{"compound": "monoclinic Ga₂Al₄N₃P₃", "space_group": "#8", "system": "+2% biaxial strain parallel to (100)", "method": "HSE", "theoretical energy band gap [eV]": 1.1}
{"compound": "orthorhombic BaRu₂Ga₅", "space_group": "#71", "system": "+1% biaxial strain parallel to (001)", "method": "DFT-LDA", "theoretical energy band gap [eV]": 0.0}
{"compound": "hexagonal Mg₇In", "space_group": "#187", "method": "PBEsol+D3", "theoretical energy band gap [eV]": 0.0}
{"compound": "monoclinic AsNO₂F₆", "space_group": "#12", "system": "at 1 GPa", "method": "HSE06+D3", "theoretical energy band gap [eV]": 6.1}
{"compound": "orthorhombic B₈P₆SbAs", "space_group": "#38", "system": "uniaxial ε_[001] = -3.6%, ε⊥ = 0", "method": "DD-RSH-CAM", "theoretical energy band gap [eV]": 1.3}
{"compound": "cubic magnesium oxide", "space_group": "#221", "system": "at 12 GPa", "method": "TPSS", "theoretical energy band gap [eV]": 3.2, "expt.": "MgO (rocksalt, Fm-3m) at ambient pressure: band gap 7.77 eV (300 K)"}
{"compound": "monoclinic Cd₄Mg₂SeTe₅", "space_group": "#8", "system": "at the lattice parameters of Hg₄Mg₂SeTe₅", "method": "mBJ", "theoretical energy band gap [eV]": 2.1}
{"compound": "Ga7AlSe5S3", "space_group": "P3m1", "system": "at 1 GPa", "method": "DD-r2SCANH", "theoretical energy band gap [eV]": 2.2}
{"compound": "Ga4AlP5", "space_group": "I-4m2", "system": "at 1.5 GPa", "method": "DD-r2SCANH", "theoretical energy band gap [eV]": 2.3}
{"compound": "rhombohedral cesium iodate", "space_group": "#160", "system": "-2.4% biaxial strain parallel to (0001)", "method": "r²SCAN", "remark": "doubtful: two programs disagree under PBEsol", "theoretical energy band gap [eV]": 3.2, "expt.": "unstrained CsIO3 (R3m): band gap 4.2 eV (powder)"}
{"compound": "monoclinic manganese bromide", "space_group": "#12", "method": "rVV10", "theoretical energy band gap [eV]": 1.5, "expt.": "MnBr2 (P-3m1): band gap 5.1 eV (film, 2 layers, 1.7 K, scanning tunnelling spectroscopy)"}
{"compound": "orthorhombic AgTlMnTe₂", "space_group": "#22", "method": "HSE", "theoretical energy band gap [eV]": 1.5}
{"compound": "monoclinic Na₄Y₂ScInTe₈", "space_group": "#12", "method": "HSE", "theoretical energy band gap [eV]": 0.3}
{"compound": "tetragonal HfFe₂Pd₉", "space_group": "#123", "method": "HSE12s", "theoretical energy band gap [eV]": 0.0}
{"compound": "InAl3P3As", "space_group": "Pmm2", "method": "GW (G0W0@PBE)", "theoretical energy band gap [eV]": 2.0}
{"compound": "cubic CaZn", "space_group": "#221", "method": "HSE12s", "theoretical energy band gap [eV]": 0.0}